{"compound": "Ba4Ag2AsP", "space_group": "P2/m", "method": "DFT-r2SCAN", "remark": "doubtful", "me* [m_0]": 0.34}
{"compound": "Hg3SeTe2", "space_group": "I-4m2", "method": "HISS+SOC", "V/N [Å³ per atom]": 32.3}
{"compound": "NiIrBa2O6", "space_group": "Fm-3m", "system": "under biaxial strain of +3% in the (001) plane, other dimensions fixed", "method": "DFT-PBEsol", "lowest optical phonon frequency at Γ (imaginary shown as negative) [cm⁻¹]": 91.04}
{"compound": "HfTiMoNi", "space_group": "P4mm", "system": "on the lattice of HfTiMoPd", "method": "DFT-PBEsol", "phonon-limited basal-plane resistivity at 300 K [uOhm cm]": 27.00, "phonon contribution to the c-axis resistivity at 300 K [uOhm cm]": 35.27, "EPC constant λ": 0.508, "electron mean free path at 300 K [nm]": 4.159}
{"compound": "NbAl5", "space_group": "Amm2", "method": "SCAN", "computed E_gap [eV]": 0.00}
{"compound": "RbIn2TlSe4", "space_group": "P-6m2", "system": "+2% biaxial strain in the (10-10) plane", "method": "DSH+SOC", "computed E_gap [eV]": 1.39}
{"compound": "Mg4SO3", "space_group": "Amm2", "method": "MACE-MPA-0 (machine-learned potential)", "V/N [Å³ per atom]": 15.1}
{"compound": "hexagonal Pd2Ge", "method": "SevenNet-l3i5 (machine-learned potential)", "lowest optical phonon frequency at Γ (imaginary shown as negative) [cm⁻¹]": 37.19}
{"compound": "Sn2C", "space_group": "Fm-3m", "method": "RPA@r2SCAN", "ΔEf [eV per atom]": 1.39}
{"compound": "Sn2AsSe", "space_group": "R-3m", "method": "DFT (LDA)", "ΔEf [eV per atom]": -0.19}
{"compound": "VTa2W3", "space_group": "P4/mmm", "system": "on the lattice of TiTa2W3", "method": "DFT-r2SCAN", "mean nearest-neighbour distance [Å]": 2.762, "average V-site bond length (8 nearest neighbors) [Å]": 2.725}
{"compound": "Pb2Cu2ScCa", "space_group": "P-3m1", "system": "under biaxial strain of +1% in the (0001) plane", "method": "DFT-r2SCAN", "lowest optical phonon frequency at Γ (imaginary shown as negative) [cm⁻¹]": 57.92}
{"compound": "ZnNiBaBr6", "space_group": "P312", "method": "WC", "bulk modulus B [GPa]": 32}
{"compound": "RuNbAs", "space_group": "F-43m", "method": "DFT-r2SCAN", "hole eff. mass (directional harmonic avg.) [m_0]": 0.604}
{"compound": "PbSi3C6", "space_group": "Cm", "system": "at 10 GPa", "method": "DFT-PBEsol", "remark": "without LO-TO splitting", "ω_max(Γ) [cm⁻¹]": 1142}
{"compound": "RbBrF2", "space_group": "P63/mmc", "system": "+0.75% shear, axes [0001] and [1-100]", "method": "HSE06+BSE", "binding energy of the first direct exciton [eV]": 3.673, "spectral position of the lowest-energy bright exciton [eV]": 3.072}
{"compound": "In2ScAg3Te6", "space_group": "C2", "method": "DFT-r2SCAN", "lowest optical phonon frequency at Γ (imaginary shown as negative) [cm⁻¹]": 28.86}
{"compound": "Ru2Gd", "space_group": "Fd-3m", "method": "DFT-PBEsol", "remark": "not the ground state", "total magnetic moment per atom [μB per atom]": 0.00, "experiment": "Ru2Gd (MgZn2 type, P63/mmc): saturation moment per atom = 2.1 μB (0 K)"}
{"compound": "AgCu2PS4", "space_group": "Pmn21", "system": "+0.8% biaxial strain in the (001) plane", "method": "DFT-r2SCAN", "lowest optical phonon frequency at Γ (imaginary shown as negative) [cm⁻¹]": 37.44, "direction-averaged optical dielectric constant": 7.794, "zero-frequency electronic refractive index (directional average)": 2.792}
{"compound": "AlGaPSb", "space_group": "Pmc21", "method": "MS2", "hole eff. mass (directional harmonic avg.) [m_0]": 0.257}
{"compound": "AlMn2Ge", "space_group": "I4mm", "system": "under uniaxial strain of +2% in the [110] direction, other dimensions fixed", "method": "DFT-r2SCAN", "remark": "without LO-TO splitting", "ω_max(Γ) [cm⁻¹]": 430}
{"compound": "AlV4TiC2", "space_group": "P-6m2", "method": "MACE-MPA-0 (machine-learned potential)", "ΔEf [eV per atom]": -0.45}
{"compound": "AlScF6", "space_group": "Fm-3m", "method": "DFT-PBEsol", "bulk modulus B [GPa]": 110}
{"compound": "NiWTa2", "space_group": "P4/mmm", "method": "MS0", "electronic DOS in a window of about ±0.2 eV centered on the Fermi energy [states/eV per atom]": 0.874, "average electron speed at the Fermi level [10⁵ m/s]": 3.393}
{"compound": "AgAlSe2", "space_group": "P-4m2", "method": "PET-OMAD-S (machine-learned potential)", "V/N [Å³ per atom]": 24.1, "experiment": "AgAlSe2 (I-42d): volume = 23.83 Å³/atom (diffraction)"}
{"compound": "Be2SeTe", "space_group": "I-42d", "system": "under biaxial strain of +0.75% in the (100) plane", "method": "B3PW91", "computed E_gap [eV]": 3.38}
{"compound": "YLaInSn", "space_group": "F-43m", "system": "on the lattice of CaLaInSn", "method": "BEEF-vdW", "remark": "without LO-TO splitting", "ω_max(Γ) [cm⁻¹]": 106}
{"compound": "LiGeP", "space_group": "R3m", "method": "DFT-r2SCAN", "ΔEf [eV per atom]": -0.38}
{"compound": "GaAlO3", "space_group": "P21/m", "method": "DFT-PBEsol", "V/N [Å³ per atom]": 10.8}
{"compound": "CdGeN2 (cadmium germanium nitride)", "space_group": "I-42d", "method": "ωB97X", "V/N [Å³ per atom]": 13.1}
{"compound": "Pt2Nb3", "space_group": "I4/mmm", "method": "r2SCAN-L", "ΔEf [eV per atom]": -0.50}
{"compound": "SnZn2SrSi", "space_group": "I4mm", "system": "cell parameters taken from SrZn2GaSi", "method": "DFT-PBEsol", "ρλ along the c-axis [10⁻¹⁶ Ω m²]": 26.79}